DFT results

## Li2CuO2 in C2/m
r2SCAN meta-GGA results
net magnetic moment: 0.00 μB per atom
expt.: Li2CuO2 (Immm): saturation moment per atom 0.198 μB (single crystal, in a saturating field, 1.45 K, pulsed-field magnetization to 60 T)

## RbPuSnI6 in P312
r2SCAN+U results
net magnetic moment: 0.56 μB per atom

## Li2NpO3 in Cmmm
r2SCAN meta-GGA results
net magnetic moment: 0.00 μB per atom

## Fr2AmCl6 in I4/mmm
r2SCAN+rVV10 results
net magnetic moment: 0.56 μB per atom

## Ti3Mn4Si4 in Immm
r2SCAN meta-GGA results
net magnetic moment: 0.00 μB per atom

## Zr5Co2Ni in I4/mcm
r2SCAN meta-GGA results
net magnetic moment: 0.00 μB per atom

## Pd6ScO8 in Fm-3m
r2SCAN meta-GGA results
net magnetic moment: 0.00 μB per atom

## Nb2Ni3Pt3 in R32
r2SCAN meta-GGA results
net magnetic moment: 0.00 μB per atom

## TlPuSe4 in P4/nbm
r2SCAN+rVV10 results
net magnetic moment: 0.00 μB per atom

## cubic perovskite lanthanum manganite
r2SCAN+U results
net magnetic moment: 0.80 μB per atom

## Y6Fe9Al5 in I4/mcm
r2SCAN meta-GGA results
net magnetic moment: 0.93 μB per atom

## CrIr3 in Pmmn
r2SCAN meta-GGA results
net magnetic moment: 0.00 μB per atom